{"compound": "Ti5ZrN4O6", "space_group": "Cm, no. 8", "system": "-1% equibiaxial strain in (001)", "method": "DFT-PBE", "average volume per atom [Å³ per atom]": 12.0}
{"compound": "cubic perovskite SrNbO3", "space_group": "Pm-3m", "method": "MACE-MPA-0 (machine-learned potential)", "average volume per atom [Å³ per atom]": 13.6, "experimental value": "SrNbO3 (Pnma): volume 13.07 Å³/atom (diffraction)"}